## intermetallic Sc4AgAl3 (I4/mmm)
r²SCAN results
formation energy: -0.44 eV/atom

## AsCu3Se4 (P-43m)
PBEsol results
formation energy: -0.13 eV/atom
experiment: AsCu3Se4 (I-42m): formation enthalpy -150 kJ/mol (at 298 K, by electromotive force measurements)

## C4N2Nb3Ti3 (P4mm)
HSE06 results
formation energy: -1.07 eV/atom

## intermetallic ScAuAg2 (I4/mmm)
LDA results
remark: doubtful: it includes the strain energy of another functional's geometry
formation energy: -0.44 eV/atom

## intermetallic NbAuAl (P6_3/mmc)
r²SCAN+rVV10 results
remark: doubtful: it includes the strain energy of another functional's geometry
formation energy: -0.33 eV/atom

## YVN2 (R-3m)
PBEsol results
formation energy: -1.38 eV/atom

## B2CuPtRh4Sc2 (I4/mmm)
HSE06 results
formation energy: -0.86 eV/atom

## AlAsSeZn (R3m)
BEEF-vdW results
formation energy: -0.60 eV/atom

## Ga2SiTe (I-42d)
r²SCAN-L results
formation energy: -0.19 eV/atom

## potassium tantalum telluride K3TaTe4 (I-43m)
PBEsol results
formation energy: -0.70 eV/atom

## Y4PSb3 (Cmmm)
LDA results
formation energy: -1.33 eV/atom

## LaNNiSi (P4/nmm)
PBEsol results
formation energy: -1.17 eV/atom

## ordered CdS0.25Te0.75 (P3m1)
r²SCAN results
formation energy: -0.59 eV/atom

## Cd3HgSSe3 (Amm2)
r²SCAN results
formation energy: -0.63 eV/atom

## PbSi7C8 (R3m)
LDA results
formation energy: 0.06 eV/atom

## intermetallic V2In (I4/mmm)
HSE06 results
formation energy: -0.04 eV/atom

## MgLa2GaN (P4/mmm)
SevenNet-l3i5 (machine-learned potential) results
formation energy: -0.76 eV/atom

## bismuth indium telluride BiInTe3 (P2_1/m)
BLYP+D3 results
formation energy: -0.31 eV/atom

## RbBC (P63/mmc)
vdW-DF3-opt1 results
formation energy: 0.30 eV/atom

## HgMg2SeTe3Zn (Pm)
r²SCAN+D3(BJ) results
remark: doubtful: it includes the strain energy of another functional's geometry
formation energy: -0.74 eV/atom

## GeInSb (Cm)
HSE06 results
formation energy: 0.23 eV/atom

## TiSn2Se6 (C2/m)
MACE-MPA-0 (machine-learned potential) results
remark: doubtful: it includes the strain energy of another functional's geometry
formation energy: -0.57 eV/atom

## hafnium copper sulfide HfCu3S4 (P-43m)
SCAN results
remark: doubtful: it includes the strain energy of another functional's geometry
formation energy: -0.72 eV/atom

## ordered InZr0.5Ti0.5 (P4mm)
r²SCAN+rVV10 results
formation energy: -0.10 eV/atom